Within vdW-DF-C09, NbPd₂ [#63] (remark: doubtful: it includes the strain energy of another functional's geometry) is found to have a formation energy of -0.41 eV atom⁻¹.
NaAcSbH [#187] (+1% uniaxial strain parallel to [0001]) was studied in SevenNet-l3i5+D3(BJ) (machine-learned potential), where its uniaxial normal stress (compression negative) equals 0.829 GPa.
Within optB88-vdW, SrPtBi₂ [#65] is found to have a mean atomic volume of 30.2 Å³/atom.
MoNbAl₂ [#123] (using the TiNbAl₂ cell parameters) was studied in r²SCAN, where its mean nearest-neighbour distance equals 2.817 Å and its average distance from the Mo site to its 12 nearest neighbors equals 2.845 Å.
Within DFT-LDA, K₂AlF₅ [#123] is found to have a mean atomic volume of 14.6 Å³/atom. When it is measured, the volume is 16.45 Å³/atom (diffraction).
Within HSE, Au₂Zn₃ [#166] (using the Pd₂Zn₃ cell parameters) is found to have a density of states N(E) averaged over approximately EF ± 0.2 eV of 0.200 states/eV per atom.
Mg₄PdAu₃Al₂ [#5] was studied in GGA-PBEsol, where its formation energy equals -0.53 eV atom⁻¹.
HgSc₂Se₂Te₂ [#5] was studied in GGA-PBEsol, where its calculated VBM–CBM gap equals 1.03 eV.
SrSnO₂ [#59] was studied in r²SCAN, where its directionally averaged hole effective mass (harmonic mean) equals 1.574 m_e.
CdMg₂S₂O [#8] was studied in EV93, where its directionally averaged hole effective mass (harmonic mean) equals 0.644 m_e.
Within HSE, InGa₂PSb₂ [#156] is found to have a density of states N(E) averaged over approximately EF ± 0.2 eV of 0.048 states/eV per atom.
CaMg₂Te₃ [#71] was studied in MACE-MPA-0 (machine-learned potential), where its GH equals 24.19 GPa, its isotropic Young's modulus in the Voigt–Reuss–Hill (VRH) scheme equals 60.76 GPa, its ν (Hill average) equals 0.256, its vL (polycrystal) equals 4.032 km s⁻¹, its transverse sound velocity vt of the polycrystalline aggregate equals 2.310 km s⁻¹ and its θD from the mean sound velocity equals 249.3 K.
Within r²SCAN, La₂NiGa [#123] is found to have a formation energy of -0.37 eV atom⁻¹.
Within r²SCAN, ZrTaAg [#129] is found to have a calculated VBM–CBM gap of 0.00 eV.
VTiGe₄ [#12] was studied in r²SCAN, where its D_calc equals 7.059 g/cm³, its mean nearest-neighbour distance equals 2.674 Å, its a-axis lattice constant equals 8.974 Å, its b equals 3.293 Å, its length of lattice vector c equals 6.666 Å and its conventional unit cell angle β equals 111.6 °.
Within r²SCAN, ordered In₀.₂Al₀.₈As₀.₈Sb₀.₂ [#119] is found to have a formation energy of -0.49 eV atom⁻¹.
Mg2Cd3S3Se2 [R3m] (+3% biaxial strain in the (0001) plane) was studied in HSE, where its lowest optical phonon frequency at Γ (imaginary shown as negative) equals 30.69 cm-1.
CaIrGa₃ [#107] was studied in r²SCAN, where its density of states N(E) averaged over approximately EF ± 0.2 eV equals 0.455 states/eV per atom, its direction-averaged ωp equals 5.608 eV, its ab-plane unscreened plasma frequency equals 5.856 eV, its c-axis Drude plasma frequency equals 5.075 eV, its directionally averaged resistivity–mean free path product equals 11.62 10⁻¹⁶ Ω m² and its ρλ figure of merit for basal-plane transport equals 10.75 10⁻¹⁶ Ω m².
In3P2Sb [I-4m2] (at 2 GPa) was studied in r²SCAN, where its a-axis lattice constant equals 4.286 Å, its length of lattice vector c equals 18.14 Å, its D_calc equals 5.266 g/cm³, its mean nearest-neighbour distance equals 2.593 Å, its shortest bond length from In to its first coordination sphere equals 2.561 Å and its longest In bond length in the first coordination shell equals 2.751 Å.
Within GGA-PBEsol, ordered Ga₂.₅Al₀.₅N₂As [#156] (using the Ga₅AlN₄P₂ cell parameters) (remark: without LO-TO splitting) is found to have a highest phonon wavenumber at q = 0 (without LO–TO splitting) of 642 cm-1.
Sc₃HfSb₂C₂ [#156] was studied in GGA-PBEsol, where its elastic stiffness c33 equals 204.1 GPa, its elastic stiffness c44 equals 65.56 GPa, its ν (Hill average) equals 0.263, its vL (polycrystal) equals 5.385 km s⁻¹, its transverse sound velocity vt of the polycrystalline aggregate equals 3.056 km s⁻¹ and its θD from the mean sound velocity equals 391.1 K.
Au2CdZn3AlGaS8 [P1] was studied in TM, where its directionally averaged hole effective mass (harmonic mean) equals 0.571 m_e.
Within AM05, AlNbO₄ [#119] (under biaxial strain of +1% in the (001) plane) is found to have a calculated VBM–CBM gap of 1.77 eV.
Y3ZnIn2Al3 [P-62m] was studied in r²SCAN, where its electrical resistivity at 300 K equals 32.7 uOhm cm.
MgZn3O4 [Cmmm] (-2.4% uniaxial strain along [100]) was studied in rigid-ion Morse (force field), where its ΔE vs. the undeformed cell equals 4.909 meV atom⁻¹ and its uniaxial normal stress (compression negative) equals -7.278 GPa.
Within SCAN+rVV10, Sc₃WO [#221] is found to have a density of states N(E) averaged over approximately EF ± 0.2 eV of 0.485 states/eV per atom.
Within GGA-PBEsol, CsSrSb₂As₂ [#6] (remark: without LO-TO splitting) is found to have a highest phonon wavenumber at q = 0 (without LO–TO splitting) of 211 cm-1.
MoRu₇ [#35] was studied in HSE, where its formation energy equals -0.03 eV atom⁻¹.
Within HSE, CrB-type YGe [#63] (uniaxial [100] strain of -3.6%, laterally clamped) (remark: doubtful) is found to have a ΔE vs. the undeformed cell of 15.15 meV atom⁻¹.
GaB₄N₃P₂ [#44] was studied in GFN1-xTB (tight binding), where its mean atomic volume equals 9.7 Å³/atom.
Zr₆C₅ [#12] was studied in r²SCAN, where its mean atomic volume equals 14.3 Å³/atom.
GaB₃N₄ [#8] was studied in RPA@r²SCAN, where its formation energy equals -0.79 eV atom⁻¹.